Crystal  Symmetry  Method  Calculated band gap [eV]  measured
SbPSO₇  P1, triclinic  r2SCAN  4.9  -
barium trisulfide (BaS₃)  P-42₁m, tetragonal  r2SCAN  1.8  BaS3 (P-421m): optical gap 2.6 eV (give or take 0.1, at room temperature, from a Tauc plot of transmittance, on a polycrystalline film)
Sr₂H₂ICl  P4mm, tetragonal  HSE06  4.7  -
Th(SO₄)₂  P4/nnc, tetragonal  r2SCAN  5.5  -
LiYS₂  R-3m, rhombohedral  r2SCAN  2.4  -
Ga₃PTe₃  Pc, monoclinic  HSE06  0.7  -
lithium hexachloroniobate (LiNbCl₆)  R-3, rhombohedral  HSE06  3.1  -
Rb2TeBr2Cl4  I4/m  HSE06  2.8  -